Calculated properties

formula & symmetry & system & method & volume [Å³/atom] & experiment \\
\hline
PMCA SnZnCu₂Se₄ & - & - & MACE-MPA-0 (machine-learned potential) & 23.9 & SnZnCu2Se4 (I-42m): volume 22.93 Å³/atom (diffraction) \\
AuMg3Zn2 & Amm2 & - & PBEsol & 17.0 & - \\
ZnRhPtTi & I4̄m2 & - & vdW-DF & 15.2 & - \\
MgY2HfO6 & R3 & - & r2SCAN0 & 12.5 & - \\
L12 Ir₃V & - & 9 GPa & HSE12+SOC & 13.3 & Ir3V (Pm-3m) at ambient pressure: volume 13.83 Å³/atom (diffraction) \\
Zn₂CaP & Cm & - & PET-OMat-S (machine-learned potential) & 20.9 & - \\
CaMg3Sb2N6 & P1 & - & r2SCAN & 14.3 & - \\
PdNb₅ & Cmmm & +1% (010) biaxial strain & PET-OMat-S (machine-learned potential) & 17.9 & - \\
AuPd₂ & C2/c & - & r2SCAN+SOC & 15.8 & - \\
CuNa₄KO₂Se & P4/mmm & [001] axis strained uniaxially by -1.5% & MACE-MPA-0+D3(BJ) (machine-learned potential) & 20.5 & - \\
In & I4/mmm & - & HSE06 & 26.6 & volume 25.49 Å³/atom (diffraction) \\
CaPbCdO2ICl & Cm & - & MS-B86bl & 24.7 & - \\